Computed values

When Ba₄Rh₂AgAuN₂ (P4/mmm, tetragonal) (ordered, space group P4/mmm, 0% unlike pairs) is calculated with TM, the density of states within about 0.4 eV of the Fermi level is 0.428 states/eV per atom. We ran hybrid DFT (HSE06) on cubic RbCdF3 (Pm-3m) and found that its calculated band gap is 5.2 eV. When C₃H₆N₈O (P2₁/c, monoclinic) (pressure: 2 GPa) is calculated with r2SCANh, the calculated smallest direct gap is 4.009 eV. We ran HSE06+D3(BJ) on C₁₀H₈N₂S (P-1, triclinic) (pressure: 3 GPa) and found that its calculated band gap is 3.8 eV. When C₁₀H₈N₂Se₂ (P2₁/c, monoclinic) (in the C₁₀H₈N₂S₂ lattice) is calculated with DD-r2SCANH, the calculated smallest direct gap is 4.452 eV. When Cs2NpBr6 (Fm-3m) is calculated with mTASK (remark: not the ground state), the net magnetic moment is 0.3 μB/atom. When ordered Mg₀.₄Cd₀.₆Te (I-4m2, tetragonal) is calculated with hybrid DFT (HSE06), the bulk modulus is 38 GPa. We ran DFT-PBEsol on CsRbV₂N₄ (F-43m, cubic) (biaxially strained by -3.6% in the (001) plane) and found that its calculated band gap is 0.5 eV. We ran DD-r2SCANH on Sc₂Ga₄AlInO₁₂ (C2, monoclinic) (+1% strain applied along the [100] axis) and found that its calculated band gap is 5.6 eV. We ran rMS-RPBEl on TaPt3Se8 (C2/m) and found that its density of states within about 0.4 eV of the Fermi level is 0.271 states/eV per atom. We ran HSE12s on A15 niobium-tin (Pm-3n, cubic) (biaxially strained by -3% in the (110) plane) and found that its volume is 18 Å³/atom. When unstrained Nb3Sn (Pm-3n) is measured, the volume is 18.49 Å³/atom (diffraction). When Cu₄AgAl₅ (P4/mmm, tetragonal) (+1.2% strain applied along the [110] axis) is calculated with DFT (r2SCAN), the volume is 14 Å³/atom. We ran DFT (r2SCAN) on RhNi₃Ag₂ (Amm2, orthorhombic) and found that its formation energy is 0.3 eV/atom. We ran MS2 on Al₃In₃P₂Bi₃Sb (Pmm2, orthorhombic) (remark: doubtful: it includes the strain energy of another functional's geometry) and found that its formation energy is -0.1 eV/atom. We ran vdW-DF3-opt1 on HfNi₂Al₅ (I4/mmm, tetragonal) (ε_biax = -4.5% in the (001) plane, all other strains zero) and found that its density of states within about 0.2 eV of the Fermi level is 0.252 states/eV per atom, its energy relative to the unstrained cell is 62.24 meV/atom and its mean in-plane stress, positive in tension is -17.10 GPa. We ran DFT-PBEsol on NbAg₃ (Fm-3m, cubic) and found that its bulk modulus is 150 GPa. We ran hybrid DFT (HSE06) on HgPbZnCdS4 (Cm) and found that its density is 5.761 g/cm³, its mean distance to the nearest neighbour is 2.489 Å, its lattice constant a is 14.40 Å, its lattice constant b is 4.085 Å, its lattice constant c is 7.015 Å and its β of the conventional cell is 94.12 °. When RbAuC2 (P4/mmm) is calculated with SOGGA11 (remark: doubtful: it relaxed to a cell whose proportions differ from the given one's by over 8%), the shear modulus (Hill average) is 12.46 GPa, the Young's modulus (Hill average) is 32.13 GPa, the elastic constant C11 is 21.90 GPa, the elastic constant C12 is 6.28 GPa and the elastic constant C13 is 1.39 GPa. We ran hybrid DFT (HSE06) on Zr4In2AlGa (Cmmm) and found that its density of states within about 0.4 eV of the Fermi level is 0.505 states/eV per atom. We ran DFT-PBEsol on BaSrZn2Si2 (P-6m2) and found that its volume is 24 Å³/atom. When FeVP₂O₈F₂ (P-1, triclinic) is calculated with WC, the calculated band gap is 0.6 eV. When Cs₂CrClBr₅ (I4mm, tetragonal) (magnetic moments reversed on every other (101) plane) is calculated with AM05, the largest spin moment on one atom is 2.262 μB. We ran DFT (r2SCAN) on Ba₂LiO₂F (R-3m, rhombohedral) and found that its hole mass (harmonic mean over directions) is 2.294 m_e. We ran evGW0@r2SCAN on Mg₂Hf₂SnO₈ (C2/m, monoclinic) and found that its calculated smallest direct gap is 6.162 eV.